Task: estimate the PBE+U result for RbSrVO4 (rubidium strontium vanadium oxide) (P2_12_12_1).
Answer: calculated gap between filled and empty bands at the mesh's k-points, which can be wider than the band gap (0 if under 0.1 eV) 3.87 eV

Q: What does DFT (LDA) give for ZnSe (P63mc) (on the lattice of ZnS)?
A: The calculated smallest direct gap is 1.806 eV.
Measurements on unstrained ZnSe (wurtzite, P63mc) find a band gap of 2.8 eV.

Task: estimate the DFT-PBEsol result for a 2D slab of Cd2SSe.
Answer: lowest optical phonon at the zone centre (negative if imaginary) 53.83 cm⁻¹

Q: What does DFT (LDA) give for Zr4CN3 (Pmmm)?
A: The density of states within about 0.2 eV of the Fermi level is 0.314 states/eV per atom.

Q: What does DFT-PBEsol give for layered perovskite Sr2MoO4 (I4/mmm) (+1.5% biaxial strain in the (001) plane)?
A: The volume is 14.1 Å³ per atom.

Task: estimate the r²SCAN+D4 result for P2O3 (Fd-3m) (remark: doubtful).
Answer: hole mass (harmonic mean over directions) 4.438 m_e

Task: estimate the HSE06@PBE result for α-MoCl3 (C2/m) (-3.6% equibiaxial strain in (001), other strain components zero).
Answer: net moment 0.00 μB per atom

Task: estimate the DFT (r2SCAN) result for MoW2NbC4 (molybdenum tungsten niobium carbide) (Pmm2) (at a pressure of 5 GPa).
Answer: lattice constant a 2.924 Å, lattice constant b 5.673 Å, lattice constant c 5.092 Å, density 11.89 g/cm³ and mean distance to the nearest neighbour 2.181 Å

Q: What does DFT-PBEsol give for WVO4 (tungsten vanadium oxide) (Pnc2)?
A: The density is 7.981 g/cm³, the mean distance to the nearest neighbour is 1.955 Å, the lattice constant a is 4.844 Å, the lattice constant b is 4.591 Å, the lattice constant c is 5.591 Å and the mean distance from the V site to its 6 nearest neighbours is 1.986 Å.

Task: estimate the DFT-PBE result for MgZnO2 (magnesium zinc oxide) (R-3m) ((0001)-plane biaxial strain: -1.2%).
Answer: calculated smallest direct gap 3.067 eV
In experiments on MgZnO2 (alloy, P63mc), the band gap is 4.5 eV (film).

Task: estimate the DFT (LDA) result for CdHg5Te6 (cadmium mercury telluride) (C2) ((001)-plane biaxial strain: +1%) (remark: doubtful).
Answer: mean electron mass 0.27 electron masses

Q: What does DFT-PBEsol give for intermetallic RhCo11 (Pmm2)?
A: The lattice constant a is 2.495 Å, the lattice constant b is 11.98 Å, the lattice constant c is 4.288 Å, the density is 9.732 g/cm³, the mean distance to the nearest neighbour is 2.431 Å and the shortest distance from Rh to its first shell of neighbours is 2.471 Å.

Task: estimate the Stillinger-Weber (force field) result for HgZn2SeTe2 (P3m1) ((0001)-plane biaxial strain: -2.4%).
Answer: lowest optical phonon at the zone centre (negative if imaginary) 41.19 cm⁻¹

Q: What does DFT-PBEsol give for VTiO3 (vanadium titanium oxide) (Pm-3m) (at a pressure of 4 GPa)?
A: The lattice constant a is 3.769 Å, the density is 4.553 g/cm³ and the mean distance to the nearest neighbour is 2.041 Å.

Q: What does DFT-PBEsol give for intermetallic Cu2NiSn (Pmmn) ((001)-plane biaxial strain: +3%)?
A: The lattice constant a is 4.401 Å, the lattice constant b is 5.389 Å, the lattice constant c is 4.591 Å, the density is 9.289 g/cm³, the mean distance to the nearest neighbour is 2.600 Å and the shortest distance from Ni to its first shell of neighbours is 2.584 Å.

Task: estimate the PBE+D3 result for wurtzite-derived MgGeN2.
Answer: volume 12.2 Å³ per atom